Relaxed structures from a DFT study of interstitial Pt in MoSi2 (P6222)

They can include metastable forms and reference structures, such as a clean host or a free molecule. Learned potentials proposed many of the starting structures, and made any amorphous part.

A periodic cell (Mo24PtSi48, charge -1, atomic moments summing to 0.8 μB), relaxed in r2SCAN with forces of up to 0.30 eV/Å left:
73
Lattice="0 -7.9397 -6.5772 0 -7.9397 6.5772 -9.1679 0 -6.5772" pbc="T T T"
Si -8.032 -8.575 -10.971
Si -6.103 -8.582 -9.07
Mo -5.836 -5.867 -8.842
Si -8.002 -4.597 -8.791
Mo -8.051 -9.921 -8.744
Si -8.102 -7.234 -8.741
Pt -4.564 -7.932 -7.676
Si -9.127 -14.593 -6.553
Si -6.874 -13.185 -6.574
Mo -9.148 -11.899 -6.575
Si -6.839 -10.556 -6.57
Si -9.167 -9.227 -6.554
Si -6.961 -5.248 -6.581
Mo -9.15 -3.97 -6.571
Si -6.863 -2.676 -6.585
Mo -4.568 -11.922 -6.548
Mo -2.138 -8.001 -6.461
Mo -6.986 -7.878 -6.467
Mo -4.564 -3.946 -6.544
Si -9.125 -1.309 -6.545
Si -4.341 -9.563 -6.252
Si -4.805 -6.308 -6.243
Mo -5.74 -2 -4.462
Si -5.684 -15.179 -4.431
Mo -8.039 -13.866 -4.404
Si -5.771 -12.541 -4.382
Si -8 -11.239 -4.396
Si -8.057 -8.589 -4.355
Si -1.075 -7.288 -4.355
Si -1.132 -4.634 -4.394
Si -8.011 -3.326 -4.368
Si -3.362 -3.334 -4.38
Si -3.364 -11.294 -4.334
Mo -1.086 -9.955 -4.339
Mo -5.726 -9.937 -4.321
Si -3.38 -8.567 -4.301
Si -5.751 -7.318 -4.299
Mo -8.043 -5.923 -4.341
Mo -3.406 -5.94 -4.317
Si -5.769 -4.588 -4.331
Si -3.015 -15.241 -2.502
Mo -3.307 -2.071 -2.264
Si -3.442 -12.629 -2.169
Si -5.758 -11.272 -2.187
Si -1.19 -11.294 -2.169
Mo -8.008 -9.919 -2.171
Mo -3.431 -9.94 -2.172
Si -5.688 -8.592 -2.154
Si -1.114 -8.605 -2.163
Si -8.02 -7.278 -2.164
Si -3.449 -7.292 -2.155
Mo -1.129 -5.961 -2.171
Mo -5.708 -5.942 -2.171
Si -7.946 -4.589 -2.171
Si -3.378 -4.606 -2.184
Si -5.696 -3.256 -2.17
Si -1.138 -3.341 -2.212
Mo -1.07 -13.905 -2.15
Si -2.292 -13.259 0.007
Si -2.258 -10.627 0.004
Si -4.578 -9.228 -0.011
Mo -2.281 -7.951 0.007
Mo -6.85 -7.93 0.008
Si -4.558 -6.653 -0.013
Si -0.005 -6.635 0.033
Si -2.27 -5.26 -0.008
Si -2.176 -2.686 0.003
Si -3.456 -8.638 2.148
Mo -3.409 -5.948 2.105
Mo -1.099 -9.947 2.176
Si -1.106 -7.304 2.185
Si -1.125 -4.617 2.215
Si -1.03 -8.648 4.419

A periodic cell (Mo24PtSi48, charge -2), relaxed in r2SCAN with forces of up to 0.13 eV/Å left:
73
Lattice="0 -7.9397 -6.5772 0 -7.9397 6.5772 -9.1679 0 -6.5772" pbc="T T T"
Si -8.061 -8.621 -11.012
Si -7.565 -7.222 -9.136
Mo -7.91 -10.016 -8.863
Si -8.013 -4.727 -8.769
Si -5.626 -8.634 -8.735
Mo -5.584 -6.012 -8.599
Pt -9.114 -7.91 -7.716
Si -6.877 -13.21 -6.615
Si -6.782 -10.641 -6.573
Si -4.558 -9.289 -6.552
Mo -2.279 -7.974 -6.579
Si -6.879 -5.33 -6.554
Mo -9.157 -3.962 -6.551
Si -6.853 -2.688 -6.584
Mo -6.735 -8.046 -6.452
Si -4.533 -6.695 -6.531
Si -8.948 -9.558 -6.287
Mo -8.091 -13.944 -4.588
Mo -1.18 -9.971 -4.46
Si -1.129 -7.266 -4.456
Si -5.756 -15.211 -4.366
Si -7.971 -11.336 -4.361
Si -3.456 -11.295 -4.377
Si -3.461 -8.603 -4.404
Si -5.673 -7.31 -4.359
Mo -3.465 -5.945 -4.415
Si -5.727 -4.636 -4.399
Si -1.206 -4.618 -4.414
Si -7.954 -3.338 -4.394
Si -3.428 -3.303 -4.397
Mo -5.703 -2.001 -4.4
Si -5.751 -12.624 -4.344
Mo -5.686 -9.994 -4.336
Si -7.986 -8.596 -4.316
Mo -8 -5.954 -4.322
Si -1.508 -8.597 -2.501
Mo -1.258 -5.883 -2.284
Si -3.438 -15.252 -2.162
Mo -1.147 -13.903 -2.189
Si -3.379 -12.551 -2.17
Si -5.78 -11.337 -2.166
Si -1.132 -11.212 -2.186
Mo -8.032 -9.972 -2.195
Mo -3.459 -9.937 -2.189
Si -5.703 -8.629 -2.174
Si -8.047 -7.317 -2.173
Si -3.527 -7.255 -2.178
Mo -5.726 -5.977 -2.187
Si -7.977 -4.608 -2.199
Si -3.432 -4.614 -2.222
Si -1.177 -3.352 -2.206
Si -5.739 -3.346 -2.22
Mo -3.432 -2.006 -2.182
Si -0.021 -14.623 -0.058
Si -2.307 -13.191 -0.008
Mo -4.565 -11.869 0.02
Mo -0.007 -11.912 -0.007
Si -2.271 -10.569 -0.004
Si -4.596 -9.245 0.02
Mo -6.885 -7.977 -0.028
Si -4.609 -6.66 0.027
Si -2.388 -5.269 -0.01
Mo -4.583 -3.994 -0.006
Si -2.293 -2.703 -0.021
Si -0.006 -1.317 -0.022
Mo -2.4 -7.887 0.088
Si -0.219 -6.322 0.324
Mo -1.159 -9.949 2.235
Si -3.499 -8.592 2.212
Mo -3.481 -5.944 2.223
Si -1.199 -4.608 2.235
Si -1.178 -7.338 2.263
Si -1.118 -8.623 4.408

A periodic cell (Mo24PtSi48, charge -3, atomic moments summing to 0.8 μB), relaxed in r2SCAN with forces of up to 0.16 eV/Å left:
73
Lattice="0 -7.9397 -6.5772 0 -7.9397 6.5772 -9.1679 0 -6.5772" pbc="T T T"
Si -8.029 -8.586 -10.969
Si -6.067 -8.592 -9.07
Mo -5.825 -5.853 -8.872
Mo -8.029 -9.918 -8.754
Si -7.997 -4.597 -8.793
Si -8.082 -7.231 -8.735
Pt -4.513 -7.89 -7.706
Si -6.876 -13.174 -6.573
Mo -4.578 -11.897 -6.576
Si -6.84 -10.55 -6.568
Si -6.962 -5.267 -6.585
Mo -9.155 -3.98 -6.57
Si -6.864 -2.688 -6.594
Si -9.099 -14.63 -6.513
Mo -9.135 -11.848 -6.541
Mo -6.981 -7.877 -6.461
Si -9.131 -1.331 -6.543
Mo -2.126 -8.025 -6.428
Si -4.35 -9.544 -6.281
Si -4.787 -6.301 -6.244
Mo -5.761 -2.02 -4.459
Si -5.702 -15.187 -4.446
Mo -8.038 -13.869 -4.405
Si -5.771 -12.536 -4.408
Si -3.37 -11.317 -4.352
Si -7.999 -11.224 -4.383
Si -1.131 -4.618 -4.385
Si -8.026 -3.34 -4.367
Si -3.362 -3.325 -4.386
Mo -1.084 -9.979 -4.323
Mo -5.721 -9.935 -4.325
Si -8.074 -8.577 -4.349
Si -3.394 -8.578 -4.305
Si -5.742 -7.324 -4.299
Si -1.075 -7.29 -4.344
Mo -8.06 -5.929 -4.341
Mo -3.407 -5.931 -4.302
Si -5.776 -4.594 -4.333
Si -2.978 -15.111 -2.553
Mo -3.325 -2.073 -2.293
Si -3.41 -12.644 -2.183
Si -5.749 -11.276 -2.194
Si -1.181 -11.32 -2.152
Mo -3.426 -9.952 -2.183
Mo -8.008 -9.939 -2.173
Si -5.692 -8.61 -2.158
Si -1.101 -8.612 -2.163
Si -3.445 -7.299 -2.164
Mo -5.721 -5.95 -2.176
Mo -1.123 -5.955 -2.178
Si -7.952 -4.595 -2.157
Si -3.383 -4.589 -2.188
Si -5.707 -3.259 -2.179
Si -1.145 -3.329 -2.212
Si -8.011 -7.3 -2.147
Mo -0.98 -13.937 -1.996
Si -4.589 -6.676 -0.051
Si -2.28 -13.255 0.04
Mo -4.559 -11.88 0.037
Si -2.258 -10.61 0.007
Si -4.579 -9.235 -0.009
Si 0 -9.226 0.034
Mo -6.84 -7.955 0.011
Mo -2.288 -7.964 -0.017
Si -0.011 -6.647 0.041
Si -2.277 -5.25 -0.034
Si -2.183 -2.674 0.003
Mo -3.492 -5.981 1.986
Mo -1.111 -9.92 2.187
Si -3.462 -8.601 2.156
Si -1.168 -7.249 2.231
Si -1.153 -4.668 2.245
Si -1.048 -8.616 4.436

A periodic cell (Mo54PtSi108), relaxed in r2SCAN with forces of up to 0.21 eV/Å left:
163
Lattice="0 0 13.1544 13.7519 0 0 6.876 11.9095 0" pbc="T T T"
Si 4.587 1.293 0.002
Mo 4.585 3.971 0.006
Si 4.582 6.647 0.002
Mo 16.044 7.946 0.003
Si 13.753 9.247 0.005
Si 18.335 9.24 -0.001
Si 16.044 10.602 0.005
Mo 13.753 11.904 0.004
Mo 10.293 1.96 2.138
Si 12.587 3.253 2.126
Si 10.336 4.687 2.125
Mo 12.631 5.98 2.136
Si 3.464 0.643 2.18
Si 8.029 0.631 2.184
Si 12.663 0.61 2.174
Mo 1.205 1.96 2.155
Mo 5.724 1.98 2.19
Si 3.436 3.309 2.186
Si 7.961 3.337 2.157
Si 5.735 4.63 2.187
Si 14.962 4.602 2.156
Mo 3.447 5.959 2.191
Mo 7.968 5.979 2.156
Si 5.707 7.296 2.18
Si 10.26 7.33 2.174
Si 14.894 7.309 2.184
Si 8.026 8.604 2.178
Si 12.626 8.588 2.199
Si 17.213 8.598 2.194
Mo 5.733 9.915 2.186
Mo 10.315 9.934 2.186
Mo 14.9 9.925 2.206
Si 8.02 11.245 2.178
Si 12.586 11.251 2.194
Si 17.172 11.261 2.2
Si 9.913 3.363 4.075
Si 13.007 4.579 4.075
Mo 12.732 1.904 4.303
Mo 10.185 6.038 4.302
Si 1.16 0.621 4.355
Si 5.697 0.63 4.383
Si 10.329 0.688 4.395
Mo 3.457 1.973 4.387
Mo 7.977 1.971 4.37
Si 15.008 3.25 4.393
Si 5.734 3.317 4.389
Si 3.434 4.622 4.388
Si 7.912 4.69 4.394
Mo 5.711 5.967 4.387
Mo 14.944 5.969 4.37
Si 8.008 7.319 4.356
Si 12.591 7.251 4.394
Si 17.224 7.309 4.383
Si 5.703 8.6 4.38
Si 10.273 8.598 4.37
Si 14.864 8.586 4.389
Mo 8.022 9.924 4.382
Mo 12.598 9.914 4.391
Mo 17.197 9.934 4.391
Si 10.341 11.25 4.381
Si 14.932 11.263 4.39
Si 19.523 11.252 4.37
Pt 11.463 3.967 5.484
Mo 6.882 0.011 6.577
Si 4.597 1.3 6.587
Si 13.858 1.258 6.573
Si 9.186 1.351 6.574
Si 2.334 2.655 6.611
Si 6.86 2.684 6.598
Mo 4.584 3.97 6.586
Si 6.834 5.286 6.612
Si 16.061 5.256 6.598
Si 4.572 6.64 6.587
Si 13.736 6.59 6.574
Si 9.063 6.682 6.573
Mo 6.856 7.949 6.578
Mo 16.038 7.929 6.576
Mo 11.45 7.988 6.598
Si 13.756 9.228 6.579
Si 18.326 9.218 6.585
Si 9.163 9.255 6.579
Si 6.882 10.594 6.579
Si 11.471 10.632 6.585
Si 16.041 10.622 6.579
Mo 9.188 11.9 6.578
Mo 18.347 11.861 6.599
Mo 13.884 3.901 6.664
Mo 9.033 4.04 6.666
Si 11.708 2.325 6.894
Si 11.216 5.612 6.892
Si 3.467 0.648 8.787
Si 12.665 0.62 8.811
Si 8.044 0.651 8.769
Mo 1.197 1.949 8.812
Mo 5.723 1.981 8.783
Mo 10.306 1.951 8.833
Si 3.44 3.312 8.791
Si 7.952 3.33 8.794
Si 12.646 3.354 8.842
Si 5.731 4.627 8.791
Si 10.277 4.585 8.842
Si 14.971 4.608 8.793
Mo 3.449 5.957 8.783
Mo 7.975 5.989 8.812
Mo 12.619 5.986 8.831
Si 5.704 7.29 8.787
Si 10.258 7.318 8.81
Si 14.878 7.288 8.769
Si 8.025 8.598 8.78
Si 12.637 8.611 8.784
Si 17.206 8.584 8.774
Mo 5.733 9.916 8.777
Mo 10.315 9.932 8.777
Mo 14.9 9.924 8.762
Si 8.022 11.25 8.781
Si 17.161 11.237 8.785
Si 12.593 11.265 8.774
Si 1.131 0.633 10.971
Si 5.711 0.648 10.969
Si 10.287 0.629 10.978
Mo 3.453 1.984 10.979
Mo 8.01 1.983 10.971
Mo 12.612 1.982 10.972
Si 5.74 3.317 10.974
Si 10.332 3.312 10.991
Si 14.935 3.315 10.976
Si 3.427 4.621 10.973
Si 7.985 4.625 10.976
Si 12.588 4.627 10.99
Mo 5.713 5.953 10.98
Mo 10.307 5.957 10.972
Mo 14.91 5.956 10.97
Si 8.037 7.306 10.971
Si 12.633 7.31 10.977
Si 17.209 7.291 10.969
Si 5.703 8.587 10.965
Si 10.293 8.602 10.975
Si 14.883 8.593 10.962
Mo 8.022 9.924 10.962
Mo 12.611 9.927 10.964
Mo 17.184 9.921 10.964
Si 19.503 11.246 10.976
Si 10.341 11.261 10.965
Si 14.913 11.256 10.963
Si 9.154 1.284 13.145
Si 13.765 1.289 13.146
Si 2.309 2.673 13.15
Si 6.865 2.666 13.147
Si 11.455 2.664 13.132
Mo 9.163 3.975 13.149
Mo 13.757 3.966 13.148
Si 11.466 5.277 13.131
Si 16.056 5.276 13.146
Si 9.156 6.651 13.146
Si 13.767 6.656 13.145
Mo 6.869 7.953 13.141
Si 9.166 9.249 13.149
Si 6.879 10.6 13.149
Mo 9.176 11.897 13.141
Si 6.859 5.268 13.15
Mo 11.456 7.951 13.151
Si 11.463 10.609 13.153
Mo 18.342 11.898 13.152

A periodic cell (Mo54PtSi108, charge -2), relaxed in r2SCAN with forces of up to 0.15 eV/Å left:
163
Lattice="0 0 13.1544 13.7519 0 0 6.876 11.9095 0" pbc="T T T"
Si 4.58 1.294 0.008
Si 2.295 2.678 0.003
Mo 4.577 3.974 0.011
Si 16.034 5.267 0.009
Si 4.568 6.641 0.012
Mo 16.035 7.944 0.008
Si 18.324 9.238 0.005
Si 13.744 9.25 0.008
Si 16.036 10.596 0.008
Mo 13.748 11.903 0.006
Mo 12.533 5.932 2
Mo 10.275 1.949 2.124
Si 12.557 3.303 2.132
Si 10.317 4.662 2.103
Mo 7.96 5.98 2.149
Si 10.249 7.325 2.143
Si 8.027 0.622 2.185
Si 12.656 0.622 2.169
Si 3.454 0.65 2.183
Mo 1.199 1.968 2.162
Mo 5.722 1.977 2.191
Si 3.412 3.32 2.2
Si 7.961 3.33 2.154
Si 5.729 4.627 2.189
Si 14.887 4.657 2.2
Mo 17.18 5.957 2.2
Si 5.698 7.296 2.184
Si 14.862 7.254 2.22
Si 8.021 8.608 2.173
Si 12.614 8.561 2.185
Si 17.195 8.586 2.206
Mo 5.728 9.914 2.184
Mo 10.306 9.937 2.181
Mo 14.895 9.911 2.21
Si 12.58 11.241 2.192
Si 8.014 11.255 2.18
Si 17.166 11.254 2.198
Si 13.065 4.711 4.015
Si 9.944 3.348 4.076
Mo 12.731 1.904 4.288
Mo 10.191 6.04 4.283
Si 8.013 7.32 4.349
Si 1.162 0.635 4.357
Si 5.699 0.623 4.38
Si 10.34 0.686 4.385
Mo 3.468 1.964 4.394
Mo 7.984 1.972 4.372
Si 5.739 3.314 4.389
Si 15.009 3.29 4.405
Si 3.453 4.603 4.412
Si 7.927 4.685 4.381
Mo 5.721 5.967 4.391
Si 12.619 7.222 4.369
Si 17.236 7.31 4.412
Si 5.708 8.604 4.382
Si 10.285 8.591 4.354
Si 14.881 8.555 4.405
Mo 8.027 9.928 4.382
Mo 12.602 9.904 4.389
Mo 17.207 9.937 4.39
Si 10.345 11.245 4.376
Si 14.939 11.254 4.391
Si 19.526 11.265 4.365
Mo 15.052 5.929 4.546
Pt 11.525 4.01 5.434
Mo 6.888 0.011 6.571
Si 4.607 1.297 6.588
Si 9.194 1.342 6.567
Si 13.861 1.279 6.573
Si 2.346 2.645 6.614
Si 6.876 2.681 6.594
Mo 4.614 3.958 6.601
Mo 9.064 4.038 6.647
Si 16.1 5.239 6.637
Si 6.853 5.281 6.607
Si 4.585 6.648 6.595
Si 13.751 6.604 6.599
Si 9.082 6.679 6.557
Mo 6.868 7.951 6.576
Mo 11.459 7.986 6.596
Mo 16.062 7.982 6.62
Si 13.765 9.236 6.579
Si 18.335 9.227 6.591
Si 9.172 9.255 6.571
Si 6.888 10.602 6.574
Si 11.478 10.63 6.581
Si 16.052 10.611 6.587
Mo 9.194 11.899 6.576
Mo 18.353 11.873 6.601
Mo 13.899 3.884 6.694
Si 11.702 2.355 6.862
Si 11.235 5.609 6.887
Si 12.672 0.622 8.801
Si 3.47 0.651 8.787
Si 8.048 0.652 8.767
Mo 1.21 1.946 8.827
Mo 5.735 1.979 8.781
Mo 10.304 1.956 8.817
Si 3.452 3.309 8.798
Si 7.967 3.329 8.784
Si 12.645 3.348 8.834
Si 5.746 4.628 8.794
Si 10.286 4.586 8.834
Si 14.98 4.609 8.803
Mo 3.463 5.957 8.79
Mo 7.983 5.989 8.802
Mo 12.619 5.99 8.838
Si 5.715 7.293 8.787
Si 10.263 7.322 8.801
Si 14.884 7.3 8.774
Si 8.031 8.603 8.773
Si 12.644 8.617 8.781
Si 17.22 8.593 8.785
Mo 5.742 9.919 8.78
Mo 10.317 9.933 8.773
Mo 14.894 9.94 8.777
Si 17.165 11.244 8.782
Si 8.027 11.255 8.778
Si 12.6 11.269 8.773
Si 1.125 0.631 10.974
Si 10.287 0.632 10.972
Si 5.708 0.65 10.969
Mo 3.458 1.985 10.986
Mo 8.005 1.981 10.967
Mo 12.599 1.975 10.958
Si 5.736 3.318 10.975
Si 10.326 3.308 10.984
Si 14.936 3.313 10.978
Si 3.423 4.625 10.983
Si 7.978 4.627 10.967
Si 12.58 4.622 10.983
Mo 5.714 5.956 10.982
Mo 10.295 5.957 10.962
Mo 14.909 5.958 10.969
Si 8.028 7.308 10.966
Si 12.628 7.322 10.972
Si 17.205 7.294 10.977
Si 5.698 8.591 10.969
Si 10.282 8.612 10.963
Si 14.879 8.598 10.967
Mo 8.014 9.926 10.957
Mo 12.616 9.941 10.953
Mo 17.184 9.922 10.965
Si 10.34 11.265 10.963
Si 14.909 11.26 10.963
Si 19.5 11.251 10.974
Si 9.144 1.279 13.137
Si 13.76 1.303 13.147
Si 6.856 2.663 13.147
Si 11.449 2.655 13.13
Mo 9.14 3.967 13.135
Mo 13.745 3.954 13.125
Si 6.851 5.266 13.147
Si 11.421 5.267 13.096
Si 9.144 6.659 13.135
Si 13.751 6.67 13.125
Mo 6.859 7.954 13.139
Mo 11.431 7.995 13.115
Si 9.158 9.255 13.141
Si 11.454 10.607 13.144
Mo 9.168 11.901 13.14
Si 6.873 10.602 13.15
Mo 18.337 11.895 13.15

A periodic cell (Mo24PtSi48), relaxed in HSE06 with forces of up to 0.25 eV/Å left:
73
Lattice="0 -7.9397 -6.5772 0 -7.9397 6.5772 -9.1679 0 -6.5772" pbc="T T T"
Si -8.045 -8.674 -11.016
Si -7.642 -7.334 -9.073
Mo -7.901 -10.013 -8.847
Si -5.631 -8.668 -8.756
Mo -5.699 -5.977 -8.774
Si -8.041 -4.699 -8.746
Si -9.148 -14.608 -6.598
Si -6.866 -13.228 -6.589
Mo -9.16 -11.956 -6.55
Si -6.774 -10.658 -6.58
Si -4.56 -9.269 -6.559
Mo -2.277 -7.95 -6.581
Si -4.568 -6.677 -6.57
Si -6.89 -5.347 -6.585
Mo -9.162 -3.954 -6.552
Si -6.853 -2.708 -6.584
Mo -6.754 -8.037 -6.486
Si -8.938 -9.589 -6.259
Si -5.693 -15.262 -4.411
Mo -7.993 -13.894 -4.44
Si -5.718 -12.571 -4.379
Si -3.442 -11.278 -4.38
Mo -1.17 -9.956 -4.441
Si -3.47 -8.591 -4.411
Si -5.681 -7.307 -4.376
Si -1.117 -7.236 -4.444
Mo -3.472 -5.948 -4.423
Si -5.727 -4.654 -4.411
Si -1.208 -4.617 -4.385
Si -7.953 -3.354 -4.386
Si -3.433 -3.318 -4.414
Mo -5.692 -2.02 -4.422
Si -7.971 -11.304 -4.335
Mo -5.693 -9.976 -4.346
Si -7.985 -8.578 -4.313
Mo -8 -5.952 -4.326
Si -1.524 -8.576 -2.501
Mo -1.265 -5.906 -2.269
Si -3.451 -15.233 -2.18
Mo -1.137 -13.898 -2.18
Si -3.375 -12.546 -2.186
Si -5.787 -11.307 -2.186
Si -1.122 -11.215 -2.169
Mo -8.027 -9.957 -2.178
Mo -3.461 -9.936 -2.198
Si -5.712 -8.622 -2.177
Si -8.043 -7.304 -2.168
Si -3.534 -7.246 -2.178
Mo -5.723 -5.98 -2.186
Si -7.975 -4.625 -2.194
Si -3.432 -4.617 -2.228
Si -5.732 -3.358 -2.23
Si -1.189 -3.35 -2.195
Mo -3.442 -1.997 -2.185
Pt -0.001 -7.959 -1.092
Si -2.302 -13.204 -0.008
Mo -4.578 -11.926 -0.032
Si -2.265 -10.564 -0.008
Si -4.588 -9.237 0.009
Mo -6.879 -7.962 -0.003
Si -4.597 -6.645 0.021
Si -2.382 -5.257 -0.003
Mo -4.577 -3.987 -0.007
Si -2.29 -2.686 -0.011
Si -0.009 -1.304 -0.02
Mo -2.402 -7.882 0.091
Si -0.212 -6.325 0.315
Mo -1.162 -9.96 2.25
Si -3.481 -8.604 2.204
Mo -3.469 -5.932 2.233
Si -1.189 -4.608 2.241
Si -1.175 -7.332 2.26
Si -1.121 -8.611 4.409

A periodic cell (Mo24PtSi48, charge -2), relaxed in HSE06 with forces of up to 0.21 eV/Å left:
73
Lattice="0 -7.9397 -6.5772 0 -7.9397 6.5772 -9.1679 0 -6.5772" pbc="T T T"
Si -8.064 -8.619 -11.01
Si -7.573 -7.209 -9.136
Mo -7.907 -10.006 -8.865
Si -8.017 -4.731 -8.766
Si -5.63 -8.63 -8.735
Mo -5.576 -6.021 -8.578
Pt -9.107 -7.908 -7.721
Si -6.878 -13.213 -6.615
Si -6.783 -10.642 -6.569
Si -4.559 -9.291 -6.551
Mo -2.275 -7.979 -6.581
Si -6.878 -5.338 -6.553
Si -6.854 -2.691 -6.583
Si -4.532 -6.7 -6.527
Mo -9.158 -3.966 -6.547
Mo -6.739 -8.06 -6.449
Si -8.956 -9.551 -6.294
Mo -8.097 -13.948 -4.602
Mo -1.185 -9.971 -4.456
Si -1.128 -7.266 -4.455
Si -5.76 -15.206 -4.366
Si -7.974 -11.339 -4.359
Si -3.46 -11.294 -4.377
Si -3.462 -8.605 -4.406
Si -5.676 -7.311 -4.361
Mo -3.467 -5.945 -4.415
Si -5.725 -4.635 -4.403
Si -1.207 -4.619 -4.414
Si -7.954 -3.335 -4.392
Si -3.43 -3.3 -4.401
Mo -5.703 -1.997 -4.398
Si -5.753 -12.63 -4.341
Mo -5.687 -10 -4.328
Si -7.991 -8.595 -4.32
Mo -8 -5.949 -4.316
Si -1.494 -8.597 -2.495
Mo -1.261 -5.89 -2.285
Si -3.436 -15.251 -2.161
Mo -1.146 -13.904 -2.187
Si -3.38 -12.55 -2.169
Si -5.782 -11.342 -2.164
Si -1.127 -11.208 -2.183
Mo -8.034 -9.972 -2.195
Mo -3.453 -9.933 -2.192
Si -5.702 -8.632 -2.175
Si -8.045 -7.315 -2.176
Si -3.524 -7.254 -2.18
Mo -5.72 -5.977 -2.188
Si -7.977 -4.604 -2.199
Si -3.432 -4.615 -2.226
Si -1.177 -3.354 -2.207
Si -5.741 -3.343 -2.223
Mo -3.437 -2.007 -2.184
Si -0.021 -14.624 -0.059
Si -2.305 -13.188 -0.007
Mo -4.563 -11.862 0.013
Mo -0.006 -11.906 -0.006
Si -2.268 -10.56 -0.006
Si -4.593 -9.245 0.021
Mo -6.887 -7.984 -0.037
Si -4.609 -6.661 0.028
Si -2.386 -5.27 -0.007
Mo -4.582 -3.995 -0.012
Si -2.293 -2.703 -0.019
Si -0.007 -1.323 -0.019
Mo -2.391 -7.877 0.084
Si -0.207 -6.33 0.318
Mo -1.163 -9.95 2.237
Si -3.499 -8.587 2.208
Mo -3.486 -5.939 2.228
Si -1.198 -4.608 2.238
Si -1.176 -7.339 2.26
Si -1.12 -8.626 4.406

A periodic cell (Mo24PtSi48, charge -3, net moment 1 μB), relaxed in HSE06:
73
Lattice="0 -7.9397 -6.5772 0 -7.9397 6.5772 -9.1679 0 -6.5772" pbc="T T T"
Si -8.029 -8.59 -10.97
Si -6.052 -8.6 -9.066
Mo -5.805 -5.846 -8.91
Mo -8.021 -9.909 -8.758
Si -7.989 -4.601 -8.801
Si -8.055 -7.223 -8.724
Pt -4.514 -7.878 -7.71
Si -6.876 -13.167 -6.575
Mo -4.577 -11.888 -6.576
Si -6.84 -10.544 -6.567
Si -6.958 -5.287 -6.596
Mo -9.15 -3.985 -6.577
Si -6.863 -2.697 -6.593
Si -9.103 -14.645 -6.509
Mo -9.135 -11.836 -6.547
Mo -4.563 -3.945 -6.531
Si -9.133 -1.345 -6.543
Mo -2.14 -8.044 -6.422
Mo -6.981 -7.882 -6.429
Si -4.372 -9.531 -6.286
Si -4.774 -6.306 -6.239
Si -5.698 -15.19 -4.454
Mo -5.757 -2.022 -4.453
Mo -8.036 -13.869 -4.418
Si -5.769 -12.532 -4.419
Si -3.37 -11.323 -4.351
Si -8 -11.218 -4.385
Si -1.124 -4.619 -4.387
Si -8.032 -3.34 -4.365
Si -3.359 -3.322 -4.384
Mo -1.083 -9.985 -4.315
Mo -5.724 -9.937 -4.321
Si -8.083 -8.575 -4.344
Si -3.398 -8.583 -4.307
Si -5.742 -7.326 -4.294
Si -1.072 -7.293 -4.342
Mo -8.071 -5.923 -4.329
Mo -3.402 -5.933 -4.298
Si -5.783 -4.591 -4.33
Si -3.001 -15.066 -2.559
Mo -3.324 -2.062 -2.287
Si -3.415 -12.633 -2.178
Si -5.747 -11.277 -2.201
Si -1.187 -11.321 -2.152
Mo -3.429 -9.956 -2.186
Mo -8.015 -9.934 -2.174
Si -5.692 -8.616 -2.158
Si -1.089 -8.611 -2.162
Si -3.443 -7.303 -2.167
Mo -1.114 -5.956 -2.181
Mo -5.723 -5.95 -2.174
Si -7.958 -4.593 -2.152
Si -3.381 -4.584 -2.19
Si -5.703 -3.252 -2.174
Si -1.141 -3.324 -2.209
Si -8.015 -7.299 -2.144
Mo -0.987 -13.938 -1.972
Si -4.592 -6.686 -0.059
Si -2.284 -13.255 0.047
Si -2.258 -10.605 0.007
Si -4.577 -9.246 -0.007
Si 0 -9.229 0.039
Mo -6.844 -7.971 0.006
Mo -2.29 -7.972 -0.03
Si -0.005 -6.654 0.043
Si -2.271 -5.252 -0.045
Si -2.19 -2.676 0.02
Mo -3.485 -5.987 1.958
Mo -1.115 -9.917 2.193
Si -3.459 -8.6 2.16
Si -1.179 -7.235 2.23
Si -1.151 -4.676 2.242
Si -1.058 -8.605 4.43

A periodic cell (Mo24PtSi48, charge +2), relaxed in HSE06 with forces of up to 0.23 eV/Å left:
73
Lattice="0 -7.9397 -6.5772 0 -7.9397 6.5772 -9.1679 0 -6.5772" pbc="T T T"
Si -8.062 -8.606 -10.955
Mo -8.031 -9.929 -8.767
Si -7.998 -4.611 -8.77
Si -8.057 -7.3 -8.746
Mo -5.731 -5.956 -8.675
Si -5.697 -8.663 -8.646
Si -7.368 -13.266 -6.944
Si -6.851 -10.636 -6.555
Si -9.148 -9.256 -6.561
Si -4.573 -9.267 -6.569
Mo -6.872 -7.956 -6.551
Mo -2.307 -7.948 -6.563
Si -9.149 -6.656 -6.567
Si -4.568 -6.647 -6.559
Si -6.892 -5.262 -6.558
Mo -9.153 -3.962 -6.563
Mo -4.588 -3.953 -6.551
Si -6.885 -2.643 -6.569
Pt -5.729 -13.895 -5.723
Si -8.024 -11.284 -4.396
Si -3.398 -11.242 -4.379
Mo -5.73 -9.918 -4.35
Mo -1.147 -9.925 -4.381
Si -8.043 -8.616 -4.379
Si -3.458 -8.637 -4.433
Si -5.73 -7.293 -4.377
Si -1.145 -7.294 -4.357
Mo -8.021 -5.965 -4.384
Mo -3.439 -5.944 -4.386
Si -5.73 -4.616 -4.373
Si -1.163 -4.634 -4.362
Si -8.003 -3.274 -4.435
Si -3.417 -3.294 -4.38
Mo -8.101 -13.939 -4.321
Mo -5.731 -1.99 -4.35
Si -5.778 -15.404 -4.101
Si -5.686 -12.384 -4.101
Si -3.355 -7.369 -2.374
Si -8.115 -4.54 -2.372
Si -3.465 -15.238 -2.195
Mo -1.139 -13.89 -2.165
Si -3.408 -12.554 -2.17
Si -1.213 -11.238 -2.178
Mo -8.058 -9.956 -2.225
Mo -3.432 -9.923 -2.188
Si -5.69 -8.581 -2.164
Si -1.083 -8.614 -2.178
Si -8.1 -7.326 -2.208
Mo -5.731 -5.957 -2.206
Mo -1.157 -5.961 -2.166
Si -3.365 -4.587 -2.209
Si -5.776 -3.33 -2.164
Si -1.153 -3.306 -2.21
Mo -3.405 -1.956 -2.224
Si -5.766 -11.189 -2.069
Si -4.088 -6.583 -0.362
Mo -6.994 -8.066 -0.071
Mo -4.465 -3.844 -0.07
Si -0.096 -14.674 0.032
Si -2.309 -13.193 0.01
Mo -0.048 -11.879 -0.001
Si -2.311 -10.594 0.018
Si -4.607 -9.213 0.022
Mo -2.241 -7.97 -0.001
Si -2.193 -5.176 0.032
Si -2.269 -2.633 -0.019
Si -0.022 -1.338 -0.019
Mo -1.147 -9.925 2.173
Si -3.437 -8.567 2.182
Si -1.129 -7.276 2.214
Si -1.148 -4.616 2.223
Mo -3.359 -5.913 2.254
Si -1.143 -8.606 4.368
